Task: estimate the r²SCAN+rVV10 result for Heusler Ba2HgPb.
Answer: total magnetic moment per atom 0.0 μB/atom

Q: What does HSE06 give for orthorhombic TlCaI3 (thallium calcium iodide) in #63?
A: The theoretical electronic band gap is 4.1 eV.

Task: estimate the r2SCAN result for orthorhombic Mn4Ni3Cu3Si2 (manganese nickel copper silicide) in #38.
Answer: maximum atomic magnetic moment μ_max 3.93 μ_B, magnetisation μ_0M 0.00 T, unsigned degree of spin polarisation at E_F 0.0 % and E(lowest non-FM order) − E(FM) -127 meV per magnetic atom

Q: What does r2SCAN give for B2 TiCo?
A: The bulk modulus is 160 GPa.
In experiments on it, the bulk modulus is 154 GPa.

Q: What does PBE give for hexagonal Gd4CH2Se3 in #194?
A: The formation energy is -1.3 eV per atom.

Task: estimate the r²SCAN+rVV10 result for triclinic Pt3BrCl5 in #1.
Answer: formation energy -0.5 eV per atom

Task: estimate the r2SCAN result for hexagonal Dy3CoGaSe7 (dysprosium cobalt gallium selenide) in #173.
Answer: formation energy -1.5 eV per atom

Task: estimate the PBE result for tetragonal CsTlI2 (cesium thallium iodide) in #123.
Answer: atomic volume 45 Å³ per atom